Simulation summary

Compound, Symmetry, Case, Method, Remark, Result, experiment
BaFeSnTe4, I-4, -, DFT-PBEsol, doubtful: it includes the strain energy of another functional's geometry, E_form -0.4 eV/atom, -
Ti2PdAu, Pmm2, -0.75% uniaxial strain along [001], EAM (force field), -, E_strain 0.264 meV per atom; tension-positive uniaxial stress -0.639 GPa, -
AlWTi, "Fmm2, #42", "under uniaxial strain of -2.4% in the [010] direction, other dimensions fixed", LAK, -, density of states within about 0.2 eV of the Fermi energy 0.746 states/eV per atom, -
Se, "Pmma, #51", -, vdW-DF2, -, density of states within about 0.2 eV of the Fermi energy 0.655 states/eV per atom, -
LaGaO3, Imma, -2.4% biaxial strain in the (010) plane, DFT-PBEsol, -, volume 11 Å3/atom, unstrained LaGaO3 (Pnma): volume = 11.78 Å³/atom (diffraction)
Sn8AuNi, "C222, #21", +4.5% [001] uniaxial strain, vdW-DF2, -, density of states within about 0.2 eV of the Fermi energy 0.431 states/eV per atom, -
FeCu3, "Fm-3m, #225", -, DFT-PBE, -, E_form 0.2 eV/atom, -
In3Cu5O4, Cm, -, DFT (r2SCAN), doubtful: it includes the strain energy of another functional's geometry, E_form -0.5 eV/atom, -